Q: What does r2SCAN+rVV10 give for Ag<sub>2</sub>CdGeSe<sub>4</sub> (I-4, tetragonal)?
A: The density is 5.72 g/cm³, the energy above competing phases is 11 meV/atom and the cohesive energy is 3.16 eV/atom.

Task: estimate the r2SCAN meta-GGA result for Co<sub>3</sub>H (P6<sub>3</sub>/mmc, hexagonal).
Answer: calculated band gap 0.00 eV

Task: estimate the r2SCAN meta-GGA result for the (10-1) face of InSb<sub>2</sub>S<sub>4</sub>I (C2/m, monoclinic).
Answer: ionization potential 5.78 eV

Task: estimate the r2SCAN meta-GGA result for Na<sub>8</sub>Si<sub>7</sub>O<sub>18</sub> (R-3m, rhombohedral).
Answer: magnetic moment 0.00 μB/atom

Task: estimate the r2SCAN+U result for iron aluminate (FeAl<sub>2</sub>O<sub>4</sub>) (I4<sub>1</sub>/amd, tetragonal).
Answer: shear modulus 86 GPa and Young's modulus 227 GPa
In the lab, FeAl2O4 (Fd-3m) shows a shear modulus of 84.5 GPa (single crystal, MHz ultrasonics).

Q: What does r2SCAN meta-GGA give for Ti3Co4Cu (R-3m)?
A: The energy of the cheapest swap of two unlike atoms is 0.35 eV.

Task: estimate the r2SCAN meta-GGA result for La<sub>2</sub>Pt<sub>3</sub>Sn<sub>5</sub> (Ibam, orthorhombic).
Answer: formation energy -0.87 eV/atom

Q: What does r2SCAN meta-GGA give for the (01-12) face of Ni<sub>2</sub>Ga<sub>2</sub>Ge (P-3m1, trigonal) (spin polarization neglected)?
A: The surface energy is 1.11 J/m2.

Q: What does HSE06 hybrid DFT give for Y2MoO5 (Pnma)?
A: The volume is 11.2 Å³/atom.

Q: What does r2SCAN meta-GGA give for the (100) surface of BaAuGa (P213)?
A: The work function is 2.75 eV.

Task: estimate the r2SCAN meta-GGA result for the (110) surface of Fe2NiB (I-4).
Answer: surface energy 2.35 J/m2

Task: estimate the r2SCAN meta-GGA result for ThOs<sub>2</sub>SiC (Cmcm, orthorhombic).
Answer: bulk modulus 228 GPa

Task: estimate the DFT (PBEsol) result for Sr<sub>7</sub>Mg<sub>16</sub>NiP<sub>16</sub> (Cm, monoclinic).
Answer: magnetic moment 0.00 μB/atom

Q: What does r2SCAN+rVV10 give for Y<sub>3</sub>GaC<sub>3</sub> (Pmma, orthorhombic)?
A: The density is 5.03 g/cm³, the energy above competing phases is 8 meV/atom, the cohesive energy is 6.16 eV/atom and the states at Fermi level is 0.30 per eV per atom.

Task: estimate the r2SCAN meta-GGA result for Cr<sub>5</sub>Si (Cmmm, orthorhombic).
Answer: volume 12.3 Å³/atom

Task: estimate the r2SCAN+rVV10 result for Ba<sub>2</sub>PtSn<sub>6</sub> (P-3m1, trigonal).
Answer: shear modulus 25 GPa and Young's modulus 62 GPa

Q: What does r2SCAN+rVV10 give for a neutral In vacancy in BaInBi (P3m1, trigonal)?
A: The change of the net moment by a vacancy is 0.00 μB.

Q: What does r2SCAN+rVV10 give for the (100) face of defect chalcopyrite zinc gallium selenide (I-4, tetragonal) (remark: about 0.4 eV less on a face of like energy)?
A: The semilocal electron affinity is 4.60 eV and the semilocal ionisation energy is 6.65 eV.

Q: What does RPBE give for the (100) face of BiIn<sub>4</sub>Te<sub>3</sub> (I4/mmm, tetragonal)?
A: The surface energy is 0.13 J/m2.

Q: What does r2SCAN meta-GGA give for hexagonal Al₃Cu₂Tb (P6/mmm)?
A: The shear modulus is 79 GPa and the Young's modulus is 190 GPa.

Q: What does r2SCAN meta-GGA give for interstitial S in Zr4CN3 (R-3m) (remark: with one N atom pushed out of its site, with the framework broken)?
A: The binding energy of one added S atom is -4.05 eV.

Task: estimate the HSE06 hybrid DFT result for B20 cobalt monogermanide.
Answer: calculated band gap 0.00 eV
When it is measured, the band gap is 0 eV (metallic, no gap).

Task: estimate the r2SCAN meta-GGA result for the (100) face of CsCuTe<sub>3</sub> (C2/c, monoclinic).
Answer: semilocal ionisation energy 4.16 eV and semilocal electron affinity 3.63 eV

Task: estimate the RPBE result for Ru<sub>5</sub>Rh<sub>7</sub> (Cmmm, orthorhombic) (remark: on (201)).
Answer: double layer's capacitance in RPBE 17.0 μF/cm² and potential of zero charge in RPBE 0.15 V